{"formula": "PbS", "sg": "Cmcm", "case": "at 8 GPa", "xc": "mBEEF", "calculated band-gap energy [eV]": 1.10, "expt.": "PbS (Fm-3m) at ambient pressure: band gap 0.4 eV (bulk)"}
{"formula": "AgCl4K2Rb", "sg": "P2/m", "xc": "r2SCAN", "V/N [Å^3/atom]": 29.9}
{"formula": "CdIr2Nd", "sg": "Pmma", "case": "on the lattice of NdCo2Cd", "xc": "HSE06", "remark": "4f levels left out", "calculated band-gap energy [eV]": 0.00}
{"formula": "rhombohedral KNbO3", "case": "+0.75% shear strain between [11-20] and [1-100]", "xc": "r2SCAN", "CBM effective mass [m_0]": 0.77}
{"formula": "AlNi3", "sg": "I4/mmm", "xc": "BEEF-vdW", "density of states N(E) averaged over approximately E_F ± 0.2 eV [states/eV per atom]": 1.303, "average v_F [10⁵ m/s]": 1.795, "VRH shear modulus G [GPa]": 65.78, "VRH Young's modulus [GPa]": 175.1, "ΔE (vs. Pm-3m phase) [meV per atom]": 25.32, "VRH Poisson's ratio": 0.331, "expt.": "AlNi3 (L1_2, Pm-3m): shear modulus 77.3 GPa; AlNi3 (cubic L12, Pm-3m): Poisson's ratio 0.305 (ceramic, 300 K); AlNi3 (γ', Pm-3m): Young's modulus 201 GPa (polycrystalline average)"}
{"formula": "B4SrV", "sg": "P6/mmm", "xc": "MACE-MPA-0 (machine-learned potential)", "lowest ω_opt(Γ) (< 0 if imaginary) [cm^-1]": 140.4}
{"formula": "Al4W5", "sg": "I4/mmm", "xc": "PBEsol", "density of states N(E) averaged over approximately E_F ± 0.2 eV [states/eV per atom]": 0.615}
{"formula": "C3H6N8O", "sg": "P21/c", "case": "at 1 GPa", "xc": "rVV10", "V/N [Å^3/atom]": 9.1, "expt.": "C3H6N8O (P21/c) at ambient pressure: volume 9.62 Å³/atom (116 K, diffraction)"}
{"formula": "Zr3Pt2S7Se3", "sg": "P3m1", "xc": "r²SCAN+D3(BJ)", "calculated band-gap energy [eV]": 0.23}
{"formula": "Cu6SbTe8V", "sg": "P-4m2", "xc": "MACE-MPA-0 (machine-learned potential)", "remark": "without LO-TO splitting", "maximum zone-center phonon frequency (no LO-TO splitting) [cm^-1]": 252}
{"formula": "AgCuMn4Pt2", "sg": "C222", "case": "+1% biaxial strain in the (001) plane", "xc": "HSE06", "calculated band-gap energy [eV]": 0.00}
{"formula": "Ni4Pt3", "sg": "C2/m", "xc": "mBEEF", "magnetization M [Bohr magnetons per atom]": 0.64}
{"formula": "PtS6V2", "sg": "C2/m", "case": "at 3 GPa", "xc": "rVV10", "V/N [Å^3/atom]": 17.1}
{"formula": "GeAs4S7", "sg": "P-3m1", "xc": "rev-vdW-DF2", "V/N [Å^3/atom]": 20.3}
{"formula": "AlSr6Zn", "sg": "Cmmm", "xc": "LDA", "enthalpy of formation [eV per atom]": -0.07}
{"formula": "SeTe2Zn3", "sg": "C222", "case": "+1.5% biaxial strain in the (001) plane", "xc": "PBEsol", "CBM effective mass [m_0]": 0.06}